Calculated properties

Formula & Space group & System & Functional & Remark & Result & experiment \\
\hline
P & Cmce, orthorhombic & +2.4% biaxial strain in the (010) plane & PBE+D4 & - & lowest optical phonon frequency at Γ (imaginary shown as negative) 107.5 1/cm & - \\
HfSSe & C2/m, monoclinic & +3.6% shear strain between [010] and [100] & optB86b-vdW & doubtful: the gap is so narrow that the bands may be inverted & directionally averaged hole effective mass (harmonic mean) 0.271 m0 & - \\
CuGaSiO₄ & Cc, monoclinic & +1% biaxial strain in the (001) plane & HSE & - & calculated energy gap 1.86 eV & - \\
FeCo₂NiB₂ & Fmm2, orthorhombic & -1% biaxial strain in the (100) plane & GGA-PBEsol & - & magnetic moment 0.63 μB/atom & - \\
anti-rutile Ti₂N & - & - & GFN1-xTB (tight binding) & - & average volume per atom 12.3 Å^3/atom & volume 12.37 Å³/atom (diffraction) \\
B₄NPAs₂ & Pmm2, orthorhombic & at 3 GPa & HSE & - & calculated energy gap 0.00 eV & - \\
ScInN₂ & P3m1, trigonal & - & LDA & - & single-crystal elastic constant C33 159.9 GPa; single-crystal elastic constant C44 50.07 GPa; Voigt-Reuss-Hill Poisson ratio ν_VRH 0.355; isotropic aggregate VP 6.247 km/s; vt (polycrystal) 2.964 km/s; Debye temperature from elastic constants 408.0 K & - \\
Mo2SeTe3 & P3m1 & -2.25% biaxial strain in the (0001) plane, other dimensions held & revTPSS & - & calculated energy gap 0.43 eV & - \\
Ba₂Zr₂Ti₃O₁₂ & R3̄, rhombohedral & - & rigid-ion Morse (force field) & - & average volume per atom 13.3 Å^3/atom & - \\
NbW₂ReS₈ & Pmm2, orthorhombic & - & rev-vdW-DF2 & - & DOS near EF (about ±0.4 eV) 0.371 states/eV per atom & - \\
Al₃B₃N₄As₂ & Amm2, orthorhombic & - & SevenNet-l3i5 (machine-learned potential) & doubtful: it includes the strain energy of another functional's geometry & formation energy -0.33 eV per atom & - \\
Mo2SSe3 & P-3m1 & -0.75% biaxial strain in the (0001) plane & LDA & - & directionally averaged hole effective mass (harmonic mean) 0.941 m0; strain energy per atom 1.694 meV atom⁻¹; ⟨σ∥⟩ (tension positive) -1.917 GPa & - \\